Simulation summary

macedonite (PbTiO₃), -1.5% isotropic strain within the (001) plane / PBEsol / energy relative to the unstrained cell: 1.334 meV/atom / mean in-plane stress, positive in tension: -1.330 GPa
Al2O3 in R3m, -2% biaxial strain in the (0001) plane / PBE / volume: 9 Å³ per atom [experiment: unstrained Al2O3 (R-3c): volume = 8.53 Å³/atom (diffraction)]
W₅Mo₂ in Fmmm, orthorhombic, uniaxial [010] strain of +2.4% / vdW-DF2 / density of states within about 0.2 eV of the Fermi level: 0.558 states/eV per atom
MgZnO₂ in R3̄m, rhombohedral, [11̄00] axis strained by -2.4%, remaining dimensions unchanged / PBEsol / mean distance to the nearest neighbour: 2.078 Å / shortest distance from O to its first shell of neighbours: 2.069 Å / longest distance from O to its first shell of neighbours: 2.136 Å